Computed values

PET-MAD-S 1.6+D3(BJ) (machine-learned potential) predicts that Sr2ZrTiO6 [I4/m] has an average volume per atom of 12.8 Å3/atom. PBEsol predicts that Hf4CN3 [Cmmm] (on the lattice of Ti4CN3) has a mean nearest-neighbor separation of 2.111 Å and a Hf-site bond length averaged over the 6 nearest neighbours of 2.113 Å. RPBE gives SrCaHfZrO6 [F-43m] a calculated min. direct gap of 3.587 eV. r2SCAN+rVV10 predicts that LuSnPBr [R3m] has an electronic density of states near the Fermi level (within about 0.2 eV) of 0.520 states/eV per atom and a mean carrier speed at the Fermi energy of 2.608 10⁵ m/s. r2SCAN predicts that NaSbO3 [Cmcm] has a density ρ of 5.614 g/cm^3, a mean nearest-neighbor separation of 2.053 Å, an a-axis length of 7.632 Å, a lattice parameter b of 7.718 Å, a lattice parameter c of 7.744 Å and a closest interatomic contact involving sodium of 2.281 Å. In experiments on NaSbO3 (R-3), the density is 4.8 g/cm³ (powder, commercial grade, about 95% pure). r2SCAN predicts that rutile NiF2 (remark: not the ground state) has a largest local magnetic moment (spin contribution) of 1.799 Bohr magnetons. Experimentally, it has an ordered moment of 2 μB (rutile, for Ni). r2SCAN gives TaNb2VO10 [Pm] an average volume per atom of 13.2 Å3/atom. PET-OMat-S (machine-learned potential) predicts that cubic RbPbI3 has a compression modulus of 15 GPa. PBEsol gives GeScInSe4 [I-4m2, no. 119] (+3% equibiaxial strain in (001)) an a-axis length of 5.637 Å, a lattice parameter c of 10.80 Å, a density ρ of 5.305 g/cm^3, a mean nearest-neighbor separation of 2.673 Å, a minimum distance from Sc to its nearest neighbors of 2.657 Å and a maximum first-shell Sc–neighbour separation r_max of 2.819 Å. PBE+D3(BJ) gives ordered GaTe0.25Se0.5S0.25 [P3m1, no. 156] a directional harmonic mean hole mass ⟨1/mh*⟩⁻¹ of 0.263 m_e, a Hill shear modulus of 18.58 GPa, a polycrystalline Young's modulus (Hill) of 46.50 GPa, a C11 of 88.74 GPa and a C12 of 23.11 GPa. PBE gives CrB-type VB (-0.75% equibiaxial strain in (001)) an electronic density of states near the Fermi level (within about 0.2 eV) of 0.299 states/eV per atom, a mean carrier speed at the Fermi energy of 3.914 10⁵ m/s, an E(ε) − E(0) of 2.120 meV atom⁻¹ and an average in-plane normal stress (+ tensile, − compressive) of -5.045 GPa. PBEsol gives L12 PdNi3 [Pm-3m] a magnetic moment of 0.61 μB per atom. Experimentally, Ni0.75Pd0.25 (alloy, Fm-3m) has a saturation moment per atom of 0.59 μB. PBE gives ordered In0.5GaAl0.5O3 [Cm, no. 8] (+3% uniaxial strain parallel to [010]) a calculated VBM–CBM gap of 2.22 eV. revPBE gives lead titanium tin oxide (Pb3Ti2SnO9) [P4/mmm, no. 123] a ΔEf of -1.93 eV per atom. PBE gives fluorite-type CoSi2 [Fm-3m, no. 225] (-2.25% equibiaxial strain in (110)) an electronic density of states near the Fermi level (within about 0.2 eV) of 0.333 states/eV per atom and a mean carrier speed at the Fermi energy of 7.481 10⁵ m/s. r2SCAN gives vanadium hafnium niobium carbide (VHf2NbC4) [Pmmm, no. 47] (-2% equibiaxial strain in (001)) an electronic density of states near the Fermi level (within about 0.2 eV) of 0.342 states/eV per atom and an average in-plane normal stress (+ tensile, − compressive) of -13.06 GPa.